Computed values

Q: What does r2SCAN give for Al_{Cd} (next to 4 S) in ordered CdS0.75Se0.25 (space group Pmm2, orthorhombic) (1 out of 16)?
A: The a-axis lattice constant is 4.194 Å, the unit-cell parameter b is 8.400 Å, the lattice parameter c is 5.919 Å, the average nearest-neighbor distance at the 4-coordinate dopant site is 2.298 Å and the volumetric strain based on volume per atom is -0.554 %.

Task: estimate the rev-vdW-DF2 result for Sn2PtS4Se2 (space group P-3m1).
Answer: a-axis lattice constant 3.705 Å and lattice parameter c 16.85 Å

Task: estimate the PBE result for SrH2 (space group Fm-3m).
Answer: a-axis lattice constant 5.870 Å, theoretical density 2.943 g/cm3, average distance from each atom to its closest neighbor 2.542 Å and min. internuclear distance 2.542 Å
In the lab, SrH2 (orthorhombic, Pnma) shows a density of 3.269 g/cm³.

Task: estimate the PBEsol result for Ga2NAs (space group R3m, rhombohedral).
Answer: a-axis lattice constant 3.581 Å and lattice parameter c 18.38 Å

Task: estimate the PBEsol result for TaBaO3 (space group Pm-3m, cubic).
Answer: a-axis lattice constant 4.080 Å, theoretical density 8.952 g/cm3, average distance from each atom to its closest neighbor 2.209 Å and average distance from Ba to its 12 nearest neighbors 2.885 Å

Task: estimate the PBEsol result for Sb_{Se} (site 1 of 2) in ordered CdS0.6Se0.4 (space group R3m, rhombohedral) (16.7% Sb doping).
Answer: a-axis lattice constant 4.191 Å, lattice parameter c 52.17 Å, average nearest-neighbor distance at the 4-coordinate dopant site 2.729 Å and volumetric strain based on volume per atom 1.220 %

Q: What does r2SCAN give for CuBaO2 (space group Cmcm, orthorhombic)?
A: The a-axis lattice constant is 3.958 Å, the unit-cell parameter b is 16.50 Å and the lattice parameter c is 4.036 Å.

Task: estimate the PBE result for Ti4GaAl3 (space group Pmmm).
Answer: a-axis lattice constant 2.825 Å, unit-cell parameter b 5.637 Å and lattice parameter c 8.092 Å

Q: What does PBE give for Zn2MgO3 (space group Cmc21, orthorhombic)?
A: The a-axis lattice constant is 3.296 Å, the unit-cell parameter b is 17.03 Å and the lattice parameter c is 5.250 Å.

Task: estimate the PBE+D3(BJ) result for TaHfSe4 (space group P2/m, monoclinic).
Answer: a-axis lattice constant 6.089 Å, unit-cell parameter b 3.562 Å, lattice parameter c 6.192 Å, theoretical density 8.350 g/cm3, average distance from each atom to its closest neighbor 2.613 Å and angle between the a and c axes of the conventional cell 90.09 °

Task: estimate the PBEsol result for a (101)-cut slab of NiMo (thickness ≈ 11 Å, indexed as {111} in the underlying cubic cell).
Answer: a-axis lattice constant 2.609 Å, unit-cell parameter b 4.561 Å, average distance from each atom to its closest neighbor 2.560 Å and distance between the outermost atomic planes 8.466 Å

Task: estimate the PBE result for As_{Ge} (site 1 of 4) in Mo2W3Ge4Si6 (space group I4mm, tetragonal) (25% As doping).
Answer: a-axis lattice constant 3.272 Å, lattice parameter c 40.51 Å, average nearest-neighbor distance at the 10-coordinate dopant site 2.762 Å and volumetric strain based on volume per atom 0.662 %

Task: estimate the PBEsol result for Sr2TiMnO6 (space group P4/mmm) (remark: not the ground state).
Answer: a-axis lattice constant 5.410 Å, lattice parameter c 3.858 Å, theoretical density 5.501 g/cm3, average distance from each atom to its closest neighbor 2.060 Å and average distance from Sr to its 12 nearest neighbors 2.713 Å

Task: estimate the rev-vdW-DF2 result for PbCdO2 (space group P4mm, tetragonal).
Answer: a-axis lattice constant 4.263 Å, lattice parameter c 3.926 Å, theoretical density 8.183 g/cm3, average distance from each atom to its closest neighbor 2.266 Å and average interlayer spacing 3.926 Å

Task: estimate the PBEsol result for rhombohedral Al4C3.
Answer: a-axis lattice constant 3.339 Å and lattice parameter c 24.98 Å
When it is measured, a = 3.338, c = 25.002 Å (powder X-ray diffraction).

Q: What does PBE give for Zn_{Al} (site 2 of 3) in ordered Al1.5Ga0.5O3 (space group R3, rhombohedral) (1 out of 12)?
A: The a-axis lattice constant is 4.895 Å, the lattice parameter c is 13.32 Å, the average nearest-neighbor distance at the 6-coordinate dopant site is 2.076 Å and the volumetric strain based on volume per atom is 1.523 %.

Q: What does PBEsol give for PdPt4Co5 (space group P4/mmm, tetragonal)?
A: The a-axis lattice constant is 2.650 Å and the lattice parameter c is 18.32 Å.

Q: What does PBEsol give for Ag_{Ni} in NiPd (space group C2/m, monoclinic) (12.5% Ag doping)?
A: The a-axis lattice constant is 8.802 Å, the unit-cell parameter b is 2.684 Å, the lattice parameter c is 4.507 Å, the average nearest-neighbor distance at the 12-coordinate dopant site is 2.661 Å and the volumetric strain based on volume per atom is 3.083 %.

Task: estimate the LDA result for SnHfO4 (space group P21/m, monoclinic).
Answer: a-axis lattice constant 5.842 Å, unit-cell parameter b 3.422 Å and lattice parameter c 7.127 Å

Q: What does PBEsol give for VZn3 (space group Pm-3m)?
A: The a-axis lattice constant is 3.765 Å, the theoretical density is 7.685 g/cm3, the average distance from each atom to its closest neighbor is 2.663 Å and the min. internuclear distance is 2.663 Å.
When it is measured, a = 3.848 Å (diffraction).

Q: What does PBEsol give for MgSnAs2 (space group R3m)?
A: The a-axis lattice constant is 4.290 Å and the lattice parameter c is 20.77 Å.

Task: estimate the PBEsol result for GeSiN2O (space group Cm).
Answer: a-axis lattice constant 5.636 Å, unit-cell parameter b 9.108 Å and lattice parameter c 4.994 Å

Task: estimate the PBE result for Pb_{Al} in AlTaZrC (space group P-3m1, trigonal) (25% Pb doping).
Answer: a-axis lattice constant 3.236 Å, lattice parameter c 14.36 Å, average nearest-neighbor distance at the 12-coordinate dopant site 3.181 Å and volumetric strain based on volume per atom 2.546 %

Task: estimate the PBEsol result for a (100) film of TiZr (about 8 Å thick ({11-20} on the underlying hexagonal axes)).
Answer: a-axis lattice constant 4.879 Å, unit-cell parameter b 5.296 Å, average distance from each atom to its closest neighbor 2.842 Å and distance between the outermost atomic planes 6.098 Å